First-principles data

AFQMC on the volume (with the RPA's size correction) run on MgInCl3 [P6_3/mmc, No. 194] finished: bulk modulus by AFQMC = 21.9 GPa, volume by AFQMC = 24.82 Å³ per atom, correction by AFQMC to the volume = -0.2 %
AFQMC on the volume (with the RPA's size correction) run on defect chalcopyrite cadmium gallium sulfide [I-4, No. 82] finished: bulk modulus by AFQMC = 48.3 GPa, volume by AFQMC = 22.30 Å³ per atom, correction by AFQMC to the volume = -2.4 % [measured: volume = 22.37 Å³/atom (diffraction)]
AFQMC on the volume (with the RPA's size correction) run on spinel ZnGa2O4 [Fd-3m] finished: bulk modulus by AFQMC = 195.6 GPa, volume by AFQMC = 10.44 Å³ per atom, correction by AFQMC to the volume = 1.2 % [measured: bulk modulus = 233 GPa (spinel)]
AFQMC on the volume (with the RPA's size correction) run on Li2SnN2 [P-3m1, No. 164] finished: bulk modulus by AFQMC = 122.5 GPa, volume by AFQMC = 9.99 Å³ per atom, correction by AFQMC to the volume = 0.0 %